Simulation summary

HSE06+D3 run on half-Heusler ScPtSb in F-43m finished: computed smallest valence-to-conduction band separation at the same k-point = 1.79 eV, calculated density = 9.90 g/cm³, formation energy with respect to competing phases = -273 meV/atom
hybrid DFT (HSE06) run on NiAs-type BaO in P6_3/mmc, #194 finished: computed smallest valence-to-conduction band separation at the same k-point = 3.84 eV [measured: BaO (NaCl type, Fm-3m): smallest direct gap = 3.98 eV (single crystal, 2 K, direct gap at X point)]
hybrid DFT (HSE06) run on double perovskite Ba2YBiO6 finished: computed smallest valence-to-conduction band separation at the same k-point = 4.05 eV, calculated density = 7.04 g/cm³, formation energy with respect to competing phases = 7 meV/atom
hybrid DFT (HSE06) run on NaN3 in C2/m finished: computed smallest valence-to-conduction band separation at the same k-point = 5.83 eV, calculated density = 1.82 g/cm³, formation energy with respect to competing phases = -4 meV/atom [measured: NaN3 (F5_1, trigonal, R-3m): density = 1.846 g/cm³]
hybrid DFT (HSE06) run on monoclinic Mg4H7F in Cm, #8 finished: computed smallest valence-to-conduction band separation at the same k-point = 5.73 eV
hybrid DFT (HSE06) run on orthorhombic LiCuS in Cmcm, #63 finished: computed smallest valence-to-conduction band separation at the same k-point = 2.94 eV
DFT (r2SCAN) run on monoclinic LiTbMo2O8 in C2, #5 (remark: 4f levels left out) finished: computed smallest valence-to-conduction band separation at the same k-point = 3.57 eV
hybrid DFT (HSE06) run on rhombohedral HfSe2 in R-3m, #166 finished: computed smallest valence-to-conduction band separation at the same k-point = 2.25 eV [measured: HfSe2 (1T, P-3m1): smallest direct gap = 2.02 eV (reflectivity)]
hybrid DFT (HSE06) run on hexagonal CaCuP in P6_3/mmc, #194 finished: computed smallest valence-to-conduction band separation at the same k-point = 1.52 eV, calculated density = 4.01 g/cm³, formation energy with respect to competing phases = -143 meV/atom
hybrid DFT (HSE06) run on monoclinic HgSn2Br6 in C2/m, #12 finished: computed smallest valence-to-conduction band separation at the same k-point = 2.69 eV
hybrid DFT (HSE06) run on monoclinic TlAuHfTe3 in P2_1/m, #11 finished: computed smallest valence-to-conduction band separation at the same k-point = 0.89 eV
hybrid DFT (HSE06) run on Mg2NiH4 in I-42m finished: computed smallest valence-to-conduction band separation at the same k-point = 2.72 eV [measured: Mg2NiH4 (low-temperature monoclinic, C2/c): band gap = 1.68 eV (powder, resistivity and reflection)]
hybrid DFT (HSE06) run on rhombohedral GaSe in R3m, #160 finished: computed smallest valence-to-conduction band separation at the same k-point = 2.29 eV, calculated density = 4.44 g/cm³, formation energy with respect to competing phases = -113 meV/atom [measured: band gap = 2.0 eV; GaSe (phase not stated): density = 5.03 g/cm³ (298 K)]
hybrid DFT (HSE06) run on Cs2KLaF6 in Fm-3m finished: computed smallest valence-to-conduction band separation at the same k-point = 8.15 eV
hybrid DFT (HSE06) run on hollandite TiO2 in I4/m, #87 finished: computed smallest valence-to-conduction band separation at the same k-point = 4.27 eV [measured: TiO2 (anatase, I41/amd): smallest direct gap = 3.5 eV]
r²SCAN+D4 run on monoclinic HfTiSe2S4 in Pm, #6 finished: computed smallest valence-to-conduction band separation at the same k-point = 0.39 eV
hybrid DFT (HSE06) run on tetragonal CsLaF4 in P4/mmm, #123 finished: computed smallest valence-to-conduction band separation at the same k-point = 8.15 eV
hybrid DFT (HSE06) run on orthorhombic Cs3NaGe4 in Cmcm, #63 finished: computed smallest valence-to-conduction band separation at the same k-point = 1.60 eV
r²SCAN+rVV10 run on triclinic LiTlBeCl6 in P1, #1 finished: computed smallest valence-to-conduction band separation at the same k-point = 2.30 eV
HSE06+D3 run on Ca2MgAsI3 in P3m1 finished: computed smallest valence-to-conduction band separation at the same k-point = 2.57 eV, calculated density = 4.11 g/cm³, formation energy with respect to competing phases = 99 meV/atom
hybrid DFT (HSE06) run on vacancy-ordered double perovskite Cs2PtI6 finished: computed smallest valence-to-conduction band separation at the same k-point = 1.18 eV [measured: band gap = 1.3 eV (powder, experimental gap)]
hybrid DFT (HSE06) run on RbKNa2O2 in Pmma finished: computed smallest valence-to-conduction band separation at the same k-point = 3.82 eV
r²SCAN+rVV10 run on monoclinic Ag3AuS2 in C2/m, #12 finished: computed smallest valence-to-conduction band separation at the same k-point = 1.02 eV
hybrid DFT (HSE06) run on hexagonal InTeI in P6_3mc, #186 finished: computed smallest valence-to-conduction band separation at the same k-point = 1.80 eV
hybrid DFT (HSE06) run on orthorhombic CsHfOF3 in Pmmm, #47 finished: computed smallest valence-to-conduction band separation at the same k-point = 6.08 eV
hybrid DFT (HSE06) run on tetragonal NaInSnTe4 in I-4, #82 finished: computed smallest valence-to-conduction band separation at the same k-point = 1.97 eV
hybrid DFT (HSE06) run on Li2CN2 in I4/mmm finished: computed smallest valence-to-conduction band separation at the same k-point = 4.91 eV
HSE06+D3 run on scheelite-type CaSeO4 finished: computed smallest valence-to-conduction band separation at the same k-point = 6.09 eV, calculated density = 4.19 g/cm³, formation energy with respect to competing phases = -113 meV/atom [measured: density = 3.93 g/cm³ (tetragonal)]
hybrid DFT (HSE06) run on monoclinic SnS2O6F2 in P2_1/c, #14 finished: computed smallest valence-to-conduction band separation at the same k-point = 5.80 eV
hybrid DFT (HSE06) run on tetragonal CaThV2O8 in I-4m2, #119 finished: computed smallest valence-to-conduction band separation at the same k-point = 4.56 eV
hybrid DFT (HSE06) run on orthorhombic CsSrCl3 in Cmcm, #63 finished: computed smallest valence-to-conduction band separation at the same k-point = 6.80 eV
hybrid DFT (HSE06) run on Sr2GaTaO6 in I4/m finished: computed smallest valence-to-conduction band separation at the same k-point = 5.69 eV